DFT results

3R-copper aluminum oxide, -3% biaxial strain parallel to (0001); PET-OMat-S (machine-learned potential); mean atomic volume: 9.7 Å^3/atom; vs experiment: unstrained CuAlO2 (R-3m): volume 10.04 Å³/atom (diffraction)
CdTi2 [I4/mmm, #139]; DFT-r2SCAN; mean atomic volume: 18.2 Å^3/atom; vs experiment: volume 18.36 Å³/atom (diffraction)